formula & symmetry & system & experiment & functional & remark & result \\
\hline
Cd2 Se5 Zn3 & R3m & constrained to the Cd$_2$Zn$_3$S$_5$ lattice & - & HSE & - & calculated band gap 2.08 eV \\
Al2 Lu6 O1 & Fm$\bar{3}$m & - & - & GGA-PBEsol & - & bulk modulus 74 GPa \\
Ag1 K1 Pd1 Sr1 & Amm2 & - & - & r²SCAN & - & formation energy -0.18 eV per atom \\
Cu2 S1 Se3 Si1 Zn1 & Cm & (001) biaxial strain, ε = -0.8% & - & HSE & - & calculated smallest direct gap 1.835 eV; energy relative to the unstrained cell 0.739 meV/atom; mean in-plane stress, positive in tension -0.733 GPa \\
N1 O1 Se2 & P$\bar{1}$ & pressure: 1 GPa & - & PBEsol+D3(BJ) & - & calculated smallest direct gap 1.269 eV \\
D022 MoNi$_3$ & I4/mmm & - & MoNi3 (Pmmn): volume = 11.90 Å³/atom (diffraction) & GGA-PBEsol & - & volume 11.4 Å³ per atom \\
YAP (YAlO$_3$) & - & - & YAlO3 (P63/mmc): volume = 12.34 Å³/atom (diffraction) & rev-vdW-DF2 & - & volume 10.3 Å³ per atom \\
Hf4 Sc1 & I4/m & - & - & GGA-PBEsol & - & elastic Debye temperature 230.3 K \\
O3 Sn1 Zn1 & Pnma & - & - & r²SCAN+D3(BJ) & doubtful: it includes the strain energy of another functional's geometry & formation energy -1.75 eV per atom \\
Mg1 O6 Pt3 & Cmmm & - & - & r²SCAN & - & volume 11.3 Å³ per atom \\
N1 Nb1 Ta1 & P4/nmm & - & - & r²SCAN-L & - & volume 13.2 Å³ per atom \\
As1 F4 Tl1 & C2 & - & - & r²SCAN & - & lattice constant c 6.312 Å; density 5.257 g/cm³; mean distance to the nearest neighbour 1.988 Å; mean distance from As to its 4 nearest neighbours 1.848 Å \\
Sm2Ag2ZnHgGa4 & C222 & - & - & r²SCAN & - & calculated band gap 0.00 eV \\
Co2 Ta3 W1 & Fmm2 & - & - & r²SCAN & without LO-TO splitting & highest zone-center phonon frequency 353 cm⁻¹ \\
HfAsBi & P4/nmm & - & - & optB88-vdW & doubtful & density of states within about 0.4 eV of the Fermi level 0.237 states/eV per atom \\
Hf2 Ni1 Si2 & Immm & - & - & GGA-PBEsol & - & bulk modulus 175 GPa \\